We ran r²SCAN on GeSi₂ (Imm2) (1 GPa) (remark: without LO-TO splitting) and found that its top optical phonon is 493 cm-1.
We ran PET-OMAD-S (machine-learned potential) on Cs2GeSnCl6 (P4/mmm) and found that its volume is 30.9 Å³/atom.
We ran optB88-vdW on Li₂SbAsO₆ (R3̄) (R3̄ atomic arrangement with 0% mixed pairs) (remark: doubtful: it includes the strain energy of another functional's geometry) and found that its energy relative to the R3 order is 23.23 meV/atom.
When alpha-Si₃N₄ (+3% [11̄00]/[0001] shear strain) is calculated with GFN1-xTB (tight binding), the computed smallest direct gap is 5.144 eV. In experiments on unstrained Si3N4 (P31c), the optical gap is 5.6 eV (powder, diffuse reflectance edge).
When c-BP is calculated with WC, the mean electron mass is 0.31 m_e. As measured, it has an electron mass of 0.67 m_e (zincblende, 300 K).
We ran GGA-PBE on In4GaN3As2 (R3m) and found that its density is 6.023 g/cm³, its mean distance to the nearest neighbour is 2.257 Å, its lattice constant a is 3.777 Å, its lattice constant c is 48.26 Å and its mean distance from the Ga site to its first shell of neighbours is 1.946 Å.
When MgCdZn₂O₄ (P4mm) is calculated with rev-vdW-DF2, the energy of formation is -1.40 eV/atom.
When KLaZrO4 (P4/nmm) is calculated with MACE-MPA-0 (machine-learned potential), the volume is 16.5 Å³/atom.
When BiCuSeO (P4/nmm) is calculated with optB88-vdW (remark: doubtful), the hole mass (harmonic mean over directions) is 0.600 m_e. In experiments on it, the hole mass is 0.8 m_e (polycrystal, 298 K, density-of-states, undoped, single parabolic band analysis with acoustic phonon scattering, Seebeck and carrier concentration).
We ran r²SCAN on In2B3N3P2 (Cm) (at 5 GPa) and found that its volume is 11.4 Å³/atom.
We ran PW91 on TaNbN₂ (Imm2) and found that its energy of formation is -1.38 eV/atom.
We ran GGA-PBE on Hf2Zr3O10 (R-3m) (-2% uniaxial strain along [0001]) and found that its computed smallest direct gap is 3.685 eV.